[DFT-r2SCAN] CuZnVO4(OH) (P212121): average volume per atom = 10.9 Å³/atom
[DFT-r2SCAN] ThAl3C3 (thorium aluminum carbide) (P63/mmc): average volume per atom = 13.2 Å³/atom
[DFT-r2SCAN] CaO2 (calcium oxide) (P42/mnm): average volume per atom = 12.9 Å³/atom
[DFT-r2SCAN] InF3 (indium fluoride) (R-3c): average volume per atom = 14.8 Å³/atom [measured: volume 15.19 Å³/atom (diffraction)]
[r²SCAN+U] TiV2O7 (titanium vanadium oxide) (P21/c): average volume per atom = 17.6 Å³/atom
[DFT-r2SCAN] Ca12Se3F20 (C2/m): average volume per atom = 15.1 Å³/atom
[r²SCAN+rVV10] delafossite AuAlO2 (R-3m): average volume per atom = 11.0 Å³/atom
[HSE06+D3] Ge2Sb2TeSe4 (P-3m1): average volume per atom = 24.4 Å³/atom
[DFT-r2SCAN] intermetallic ScCuAl4 (I4/mmm): average volume per atom = 15.7 Å³/atom
[DFT-PBEsol] intermetallic AgIn3 (Pm-3m): average volume per atom = 22.6 Å³/atom
[DFT-r2SCAN] LiSiB (P63mc): average volume per atom = 10.3 Å³/atom
[DFT-r2SCAN] ZrW2N4 (zirconium tungsten nitride) (Pnnm): average volume per atom = 11.4 Å³/atom
[DFT-r2SCAN] Ba3GaN3HF (P-1): average volume per atom = 18.4 Å³/atom
[DFT-r2SCAN] BaPbHf2(BO3)4 (R-3): average volume per atom = 12.7 Å³/atom
[DFT-r2SCAN] Fe3Cr3W8N16 (iron chromium tungsten nitride) (R-3m): average volume per atom = 10.1 Å³/atom
[DFT-r2SCAN] Ca3Hg3Sb4 (calcium mercury antimonide) (I-43d): average volume per atom = 27.6 Å³/atom
[r²SCAN+rVV10] Rb12Th6Se19 (rubidium thorium selenide) (Cm): average volume per atom = 34.6 Å³/atom
[DFT-r2SCAN] NaYSi2O (R-3m): average volume per atom = 21.1 Å³/atom
[DFT-r2SCAN] CaBe3TeO7 (P63mc): average volume per atom = 9.5 Å³/atom
[DFT-r2SCAN] SrCaGa4I8 (I-4): average volume per atom = 37.2 Å³/atom
[DFT-r2SCAN] MgAs2O6 (P-31m): average volume per atom = 10.0 Å³/atom
[DFT-HSE06] Ba5Nb2O9 (barium niobium oxide) (P63/mmc): average volume per atom = 18.3 Å³/atom
[DFT-r2SCAN] ScNiH3 (scandium nickel hydride) (Cmcm): average volume per atom = 7.8 Å³/atom
[rev-vdW-DF2] intermetallic BaCa2Bi3 (P4/mmm): average volume per atom = 32.6 Å³/atom
[HSEsol] CdZnP4 (cadmium zinc phosphide) (Pna21): average volume per atom = 21.2 Å³/atom
[DFT-r2SCAN] YZr2TaO8 (yttrium zirconium tantalum oxide) (P2/c): average volume per atom = 12.3 Å³/atom
[DFT-r2SCAN] NaVMo2Se6 (sodium vanadium molybdenum selenide) (P63/mcm): average volume per atom = 22.8 Å³/atom
[rev-vdW-DF2] SnGeS2 (Pmn21): average volume per atom = 22.7 Å³/atom
[r²SCAN+rVV10] CaBeSi2 (calcium beryllium silicide) (Cmcm), spin polarization neglected: average volume per atom = 16.8 Å³/atom
[DFT-r2SCAN] AgGaTe2 (silver gallium telluride) (I-42d): average volume per atom = 30.7 Å³/atom [measured: volume 29.51 Å³/atom (diffraction)]
[DFT-r2SCAN] Cr4AlSiB4 (P2/m): average volume per atom = 9.0 Å³/atom
[rev-vdW-DF2] Tl2BaTe2 (R-3m): average volume per atom = 38.8 Å³/atom